Q: What does PET-OMat-S (machine-learned potential) give for Nd2O3 in P-3m1?
A: The volume per atom is 15.7 Å³ per atom.
Measurements on Nd2O3 (P321) find a volume of 15.35 Å³/atom (diffraction).

Q: What does GGA-PBEsol give for B2 ZrRu in Pm-3m (+1.2% biaxial strain in the (001) plane)?
A: The DOS near EF (about ±0.2 eV) is 0.319 states/eV per atom, the mean Fermi velocity ⟨vF⟩ is 6.652 10⁵ m/s, the energy difference ΔE with respect to the unstrained lattice is 5.756 meV/atom and the average in-plane stress (σxx + σyy)/2 (tensile > 0) is 4.579 GPa.

Q: What does PBE+D3(BJ) give for NbMoS4 in P-6m2?
A: The theoretical density is 4.895 g cm⁻³, the average nearest-neighbor distance ⟨dNN⟩ is 2.431 Å, the cell length a is 3.224 Å, the c is 11.95 Å and the avg. NN distance at the Mo site (6 neighbors) is 2.414 Å.

Task: estimate the GGA-PBEsol result for VFeN2 in P-4m2 (-3% uniaxial strain along [100], other dimensions held).
Answer: DOS near EF (about ±0.2 eV) 0.794 states/eV per atom, mean Fermi velocity ⟨vF⟩ 2.289 10⁵ m/s, spin polarisation near the Fermi level -1.94 %, maximum local spin moment 0.210 Bohr magnetons and uniaxial tensile stress (negative in compression) -10.76 GPa

Task: estimate the GGA-PBEsol result for Y2Re4GaGeC2 in Amm2.
Answer: ΔEf -0.28 eV atom⁻¹

Q: What does optB88-vdW give for rock-salt zinc sulfide?
A: The GH is 47.03 GPa, the E_VRH is 119.8 GPa, the single-crystal elastic constant C11 is 141.7 GPa, the single-crystal elastic constant C12 is 61.45 GPa, the single-crystal elastic constant C44 is 52.27 GPa and the Poisson's ratio νH in the Hill approximation is 0.274.
Experimentally, ZnS (phase not stated) has a shear modulus of 33 GPa (ceramic, 293 K, polycrystal average computed from measured single-crystal data). Experimentally, ZnS (sphalerite, F-43m) has a Poisson's ratio of 0.31. Experimentally, ZnS (zinc blende, F-43m) has a Young's modulus of 74.5 GPa.

Task: estimate the GGA-PBEsol result for Zn2HfGeO6 in R3 (at 4 GPa).
Answer: volume per atom 10.3 Å³ per atom

Task: estimate the r2SCAN meta-GGA result for a two-dimensional (2D) nanosheet of Hf2S2SeTe.
Answer: ionization energy 4.97 eV